DFT results

According to r2SCAN+rVV10, the Sn_Si× defect (site 9 of 9) in SnSi9 (space group Cm) (30-atom cell) has a calculated gap between filled and empty levels of 0.053 eV.

According to PBEsol, the Au_Ru defect in RuCoNi (space group P3m1) (25% Au) has a density of states within about 0.4 eV of the Fermi level of 1.404 states/eV per atom, a spin polarisation near the Fermi level of -34.12 %, a net spin moment of the cell of 9.886 μB and a largest spin moment on one atom of 1.751 μB.

According to PBEsol, the (100) surface of Ga2AlAs2Sb (space group Pmn21) (4.1 Å film) has an ionization potential of 5.2 eV.

At the r2SCAN+D3(BJ)-ATM level, TaNbP2 (space group Pc) shows a calculated gap between filled and empty levels of 0.000 eV.

According to optB86b-vdW, Ba2SrCaNb4O12 (space group I4/mmm) (remark: doubtful: it includes the strain energy of another functional's geometry) has an energy of mixing from BaSrNb2O6 and BaCaNb2O6 in the P4/mmm structure of 0.528 meV/atom.

At the PBE level, Ti2AlC MAX phase shows a density of states within about 0.2 eV of the Fermi level of 0.346 states/eV per atom.

At the SevenNet-l3i5 (machine-learned potential) level, the Va_O× defect (site 2 of 2) in Ag3In2BiO6 (space group C2/m) (36-atom cell, from the pure elements) shows a formation energy of 2.9 eV.

At the r2SCAN level, the (100) surface plane of SnBi (space group I-4m2) (18.6 Å film) shows a density of states within about 0.2 eV of the Fermi level of 0.469 states/eV per atom.

According to PBE, a neutral Mg-on-Sn antisite in MgSnP2 (space group I-42d) (32-atom cell, from the pure elements) has a formation energy of 1.2 eV.

According to RPBE, the (001) surface plane of Ir2Al9 (space group P2_1/c) (4.4 Å film) has a work function of 4.3 eV.

According to LDA, MnCoGe2 (space group P6/mmm) has a magnetic moment of 0.4 μB/atom.

According to r2SCAN+rVV10, TiAs (space group P6_3/mmc) has a density of states within about 0.4 eV of the Fermi level of 0.520 states/eV per atom.

According to HSE06@PBE, AgNO3 (space group R3c) has a calculated widest gap near the Fermi level of 3.458 eV and a calculated gap between filled and empty levels of 3.458 eV.

According to r2SCAN, a neutral Bi-on-Cu antisite in BiCuSeO (space group P4/nmm) (32-atom cell, from the pure elements) has a formation energy of 3.3 eV.

According to PBEsol, Au2CuSn3 (space group P-3m1) has a formation energy of -0.2 eV/atom.

At the PBE level, the (11-20) surface plane of CoAg (space group P-6m2) (8.0 Å film) (remark: doubtful: it includes the strain energy of another functional's geometry) shows a surface energy of 1.1 J/m2.

At the PBE level, rocksalt MgSe (space group Fm-3m) shows a volume of 21 Å³/atom.

According to r2SCAN+D4, a sheet of gamma-GaSe (space group R3m) (1 layer) has a formation energy of -0.6 eV/atom.

According to PBEsol, a 2D form of Ta2WS6 (space group Cm) (2 layers) has a work function of 6.0 eV.

At the PBE level, the Va_Ga× defect in GaAl7 (space group Cmmm) (32-atom cell) shows a density of states within about 0.4 eV of the Fermi level of 0.400 states/eV per atom.

According to rev-vdW-DF2, a sheet of WO2Br2 (space group Pmma) (1 layer) has a cleavage energy of 0.1 J/m2.

At the PBEsol level, the (10-10) surface of PdNi (space group R-3m) (3.8 Å film) shows a work function of 5.0 eV.

As measured, bulk Cs2TeCl6 (Fm-3m) has an optical gap of 3.15 eV (powder, 300 K, UV-vis absorption). According to r2SCAN, the (111) surface of vacancy-ordered double perovskite Cs2TeCl6 (space group Fm-3m) (12.1 Å film) has a calculated band gap of 3.0 eV.

Measurements on MoSi2 (I4/mmm) find a work function of 4.5 eV (approximate mid-value of reported values). According to SCAN, the (0001) surface plane of C40 MoSi2 (4.4 Å film) has a work function of 4.2 eV.

At the LDA level, a neutral Co vacancy in Heusler MnCo2Si (space group Fm-3m) (32-atom cell) shows a density of states within about 0.4 eV of the Fermi level of 0.510 states/eV per atom, a spin polarisation near the Fermi level of 38.04 %, a net spin moment of the cell of 37 μB and a largest spin moment on one atom of 2.888 μB.

At the LDA level, LaGe2NbO8 (space group I-4m2) (remark: doubtful) shows a hole mass (harmonic mean over directions) of 0.831 m_e.

In experiments on Mg0.5Zn0.5O (alloy), the band gap is 4.5 eV (film). At the HSE06@PBE level, the (010) surface plane of MgZnO2 (space group Pmc2_1) (16.8 Å film) shows a calculated band gap of 3.5 eV.

According to LDA, a 2D form of TiMoS4 (space group Pm) (1 layer) has a density of states within about 0.2 eV of the Fermi level of 0.540 states/eV per atom.

According to PBEsol, the (001) surface plane of Ni3Ga4 (space group C2/m) (4.6 Å film) has a calculated band gap of 0.0 eV.

According to PBEsol, EuGeN2 (space group P3m1) has a lattice constant a of 3.472 Å, a lattice constant c of 5.885 Å, a density of 6.827 g/cm³, a mean distance to the nearest neighbour of 1.988 Å and a shortest distance between two atoms of 1.809 Å.

Experiment gives FeSi (P213) a band gap of 0.06 eV (cubic, approximate, below 100 K; gap closes at higher temperature). At the r2SCAN level, epsilon-FeSi (space group P2_13) shows a calculated band gap of 0.3 eV.

According to PBEsol, the H_i× defect in half-Heusler TiCoSb (24-atom cell) (remark: doubtful) has a calculated widest gap near the Fermi level of 0.960 eV.